First-principles data

When Ga4Se3S [P3m1] is calculated with r²SCAN+D4, the volume is 23.9 Å³ per atom.
When MgCdSn2O6 [R3] is calculated with DFT-PBEsol, the electron effective mass is 0.23 electron masses.
Measurements on Ni (Fm-3m) find an ordered moment of 0.62 μB (for Ni, neutron scattering), a shear modulus of 76 GPa (typical value) and a Young's modulus of 200 GPa (annealed). We ran DFT-PBE on Ni [Fm-3m] and found that its density of states within about 0.2 eV of the Fermi level is 1.589 states/eV per atom, its mean Fermi velocity is 2.948 10⁵ m/s, its spin polarisation near the Fermi level is -78.73 %, its largest spin moment on one atom is 0.666 μB, its shear modulus (Hill average) is 95.88 GPa and its Young's modulus (Hill average) is 247.6 GPa.
We ran DFT-PBE on SiGe [P3m1] (under an applied pressure of 3 GPa) and found that its lattice constant a is 3.913 Å, its lattice constant c is 12.84 Å, its density is 3.929 g/cm³, its mean distance to the nearest neighbour is 2.380 Å, its shortest distance from Ge to its first shell of neighbours is 2.397 Å and its longest distance from Ge to its first shell of neighbours is 2.468 Å.
When Cs2SnPbCl3Br3 [Pm] (under an applied pressure of 4.5 GPa) is calculated with DFT-PBE, the hole mass (harmonic mean over directions) is 0.216 m_e.
We ran revPBE on rocksalt yttrium monoantimonide [Fm-3m] and found that its density of states within about 0.2 eV of the Fermi level is 0.141 states/eV per atom.
We ran DFT-PBEsol on Ni2GeSi [Pmc21] (-0.5% biaxial strain in the (010) plane) and found that its density of states within about 0.2 eV of the Fermi level is 0.278 states/eV per atom, its energy relative to the unstrained cell is 0.549 meV/atom and its mean in-plane stress, positive in tension is -1.338 GPa.
We ran DFT-PBEsol on Mn3PtO [P-4m2] (+1.6% strain along the [110] axis, no transverse cell relaxation) and found that its magnetic moment is 0.00 μB per atom.
We ran PET-OMat-S (machine-learned potential) on Nb2CN [P3m1] and found that its volume is 14.0 Å³ per atom.
We ran PBE+D3(BJ) on In4SeS3 [P3m1] (remark: without LO-TO splitting) and found that its highest zone-center phonon is 281 cm⁻¹.
When trigonal K3NaSe2O8 is calculated with DFT-PBEsol, the lowest optical phonon at the zone centre (negative if imaginary) is 19.52 cm⁻¹, the mean electronic relative permittivity is 2.558, the long-wavelength refractive index (mean over directions) is 1.599 and the birefringence (extraordinary less ordinary index) is 0.020.
We ran DFT-PBEsol on In2Ga3YN6 [P3m1] (+0.75% biaxial strain in the (0001) plane) and found that its energy relative to the unstrained cell is 1.155 meV/atom and its mean in-plane stress, positive in tension is 1.912 GPa.
When GaAlB3N5 [R3m] (under biaxial strain of -0.75% in the (11-20) plane) is calculated with DFT-PBEsol, the volume is 7.7 Å³ per atom.
We ran DFT-PBE on CaBaTi2O6 [P4/mmm] (in the unit cell of CaPbTi2O6) and found that its electron effective mass is 0.58 electron masses.
When HgBe3S3Se [P3m1] is calculated with DFT-PBE (remark: doubtful), the static dielectric constant is 10.7.
We ran WC on Eu2ZnAl3 [R-3m] and found that its magnetic moment is 2.38 μB per atom.
We ran Stillinger-Weber (force field) on 4H-zinc monoselenide [P6_3mc] (under biaxial strain of +1.2% in the (0001) plane) and found that its energy relative to the unstrained cell is 2.359 meV/atom and its mean in-plane stress, positive in tension is 1.396 GPa.
Measurements on CoSi (P213) find a highest zone-centre phonon of 420 cm⁻¹ (single crystal, infrared reflectivity). When B20 cobalt monosilicide [P2_13] is calculated with DFT-PBEsol (remark: without LO-TO splitting), the highest zone-center phonon is 441 cm⁻¹.
When NbMoRuCo [Pmmm] (under biaxial strain of +1% in the (100) plane) is calculated with DFT-PBEsol, the longest distance from Co to its first shell of neighbours is 2.776 Å and the strain normal to the (100) plane is -1.201 %.
We ran MACE-MPA-0 (machine-learned potential) on cubic strontium cobaltate (under biaxial strain of -2% in the (001) plane) and found that its energy relative to the unstrained cell is 2.637 meV/atom and its mean in-plane stress, positive in tension is -2.078 GPa.
When Fe2P (hexagonal Fe2P type, P-62m) is measured, the saturation moment per atom is 0.9567 μB (magnetisation). We ran WC on Fe2P [P4/nmm] and found that its magnetic moment is 0.88 μB per atom.
We ran SevenNet-l3i5 (machine-learned potential) on In2TaNb3Ge4Sb2 [I4mm] and found that its bulk modulus is 125 GPa.
We ran HSEsol on a sheet of PtZrSnSe6 and found that its calculated smallest direct gap is 1.784 eV.
When alpha-trisilicon tetranitride [P31c] (under biaxial strain of +1.6% in the (10-10) plane) is calculated with DFT-PBE, the energy relative to the unstrained cell is 7.456 meV/atom and the mean in-plane stress, positive in tension is 6.985 GPa.